formula & space group & system & method & remark & result & expt. \\
\hline
monoclinic Sc6Se5S & C2/m, monoclinic & (010) face, 5.7-Å-thick slab & DFT-LDA & doubtful: it includes the strain energy of another functional's geometry & surface energy 1.05 J/m2 & - \\
tetragonal Ti2Nb3N5 & I4/mmm, tetragonal & (110) face, 8.6-Å-thick slab & HSEsol & - & work function 2.86 eV & - \\
tetragonal WIr5Al4 & P4/mmm, tetragonal & - & r²SCAN & - & volume 13.7 Å³/atom & - \\
monoclinic Pd5AuIn6 & P2/m, monoclinic & point defect Au(Pd)^{0} (site 1 of 3), 24-site supercell, all Δμ = 0 relative to the elemental phases & MACE-MPA-0 (machine-learned potential) & doubtful & defect formation energy 0.87 eV & - \\
cubic V (vanadium metal) & Fd-3m, cubic & (001) face, 8.0-Å-thick slab & GGA-PBEsol & - & density of states within about 0.2 eV of the Fermi level 1.212 states/eV per atom & - \\
tetragonal Mg3La4Ag & P4/mmm, tetragonal & point defect Hg(Ag), site fraction 1/4 & r²SCAN & - & substitution energy -0.61 eV & - \\
tetragonal TiMnTe8 & P422, tetragonal & - & HISS & doubtful: it relaxed to a cell whose proportions differ from the given one's by over 8% & net moment 0.41 μB/atom & - \\
monoclinic CaAuBiSe3 & P21/m, monoclinic & (010) face, 8.1-Å-thick slab & HSEsol & - & theoretical band gap 1.79 eV & - \\
perovskite potassium tantalum oxide & - & - & SevenNet-l3i5 (machine-learned potential) & - & longitudinal speed of sound in a polycrystal 7.037 km/s; transverse speed of sound in a polycrystal 4.089 km/s; elastic Debye temperature 573.1 K & Debye temperature = 311 K (single crystal) \\
monoclinic MgSc2Br6 & C2/m, monoclinic & - & N12 & - & density of states within about 0.2 eV of the Fermi level 0.676 states/eV per atom & - \\
PtPdCu6 & P4/mmm & neutral Pd-on-Pt antisite, 32-atom cell, from the pure elements & r²SCAN & - & defect formation energy 0.21 eV & - \\
orthorhombic La2HfZrPt2 & Ibam, orthorhombic & (001) face, 4.7-Å-thick slab & r²SCAN & - & work function 2.79 eV & - \\
Ti2AlC MAX phase & P63/mmc, hexagonal & point defect N(C), site fraction 1/8 & r²SCAN & - & lattice constant a 3.048 Å; lattice constant c 13.68 Å; mean distance from the doped site to its 6 nearest neighbours 2.086 Å; change in volume per atom -0.723 % & - \\
triclinic RhNi3Ag2 & P1, triclinic & - & PBEsol+DMFT & doubtful: the cells may differ in a second way, such as a distortion that only some of them made, so their differences needn't come from the stated change & mass enhancement of the quasiparticles 2.135 & - \\
monoclinic RbNaAgSb & P21/m, monoclinic & - & r²SCAN & - & lattice constant a 5.934 Å; lattice constant b 5.860 Å; lattice constant c 7.596 Å & - \\
rhombohedral Mn2FeTaO6 & R3, rhombohedral & - & SOGGA & - & largest spin moment on one atom 4.350 μB & - \\
orthorhombic CaNbO3 & Pnma, orthorhombic & (100) face, 8.5-Å-thick slab & HSE & doubtful: it includes the strain energy of another functional's geometry & surface energy 1.28 J/m2 & - \\
triclinic SrAg2BiF8 & P-1, triclinic & point defect Vac(F)^{0} (next to 1 Ag), 36-atom host supercell & GGA-PBEsol & - & density of states within about 0.4 eV of the Fermi level 0.505 states/eV per atom & - \\
monoclinic Sc6FeZn5 & C2/m, monoclinic & point defect Y(Sc) (next to 1 Fe, 6 Sc and 7 Zn), site fraction 1/12 & GGA-PBEsol & - & substitution energy 0.30 eV & - \\
hexagonal HfCu2Al & P63/mmc, hexagonal & - & PET-OMat-S (machine-learned potential) & - & shear modulus (Hill average) 71.22 GPa; Young's modulus (Hill average) 180.6 GPa; elastic constant C11 224.7 GPa; elastic constant C12 94.70 GPa; elastic constant C13 72.47 GPa; elastic constant C33 239.8 GPa & - \\
cubic BaSiF6 (barium silicofluoride) & Fm-3m, cubic & - & rev-vdW-DF2 & - & mean electron mass 0.61 m_e & - \\
KAgF4 & I4/mcm & Hg substituting for Ag, 1 in 4 & r²SCAN & - & net spin moment of the cell 1 μB; largest spin moment on one atom 0.352 μB & - \\
tetragonal AgAlSe2 (silver aluminum diselenide) & P-4m2, tetragonal & point defect Cd(Ag), site fraction 1/8 & r²SCAN+rVV10 & - & substitution energy 0.73 eV & - \\
tetragonal CaSc4Ga5 & P4/mmm, tetragonal & (110) face, 9.5-Å-thick slab & r²SCAN & - & density of states within about 0.2 eV of the Fermi level 0.553 states/eV per atom & - \\
tetragonal TbPd2Ge2 & I4/mmm, tetragonal & - & r²SCAN & - & volume 18.3 Å³/atom & - \\
wurtzite CdTe & P63mc & Na substituting for Cd, 1 in 18 & HSE & - & theoretical widest gap near the Fermi level 1.599 eV; theoretical gap between filled and empty levels 0.000 eV & CdTe (P63mc): band gap = 1.47 eV (film, UV-Vis absorption) \\
SnF3 & Fm-3m & Si substituting for Sn (site 2 of 2), 1 in 8 & HSE & - & theoretical widest gap near the Fermi level 3.194 eV; theoretical gap between filled and empty levels 3.194 eV & - \\
Mo4S5Se2Te & P3m1 & P substituting for S (site 3 of 5), 1 in 15 & r²SCAN & - & theoretical gap between filled and empty levels 0.000 eV & - \\
hexagonal TaCrP & P-62m, hexagonal & - & GGA-PBEsol & - & volume 13.0 Å³/atom & - \\
monoclinic Si4CGe3 & C2, monoclinic & point defect C(i)^{0}, 64-site supercell, all Δμ = 0 relative to the elemental phases & DFT-LDA & doubtful: it includes the strain energy of another functional's geometry & defect formation energy 2.63 eV & - \\
tetragonal Ba3LaAg4 & P4/mmm, tetragonal & (110) face, 13.9-Å-thick slab & HISS & - & work function 2.47 eV & - \\
monoclinic Ti2Te3 & C2/m, monoclinic & (100) face, 12.0-Å-thick slab & MS-B86bl & - & density of states within about 0.2 eV of the Fermi level 0.625 states/eV per atom & - \\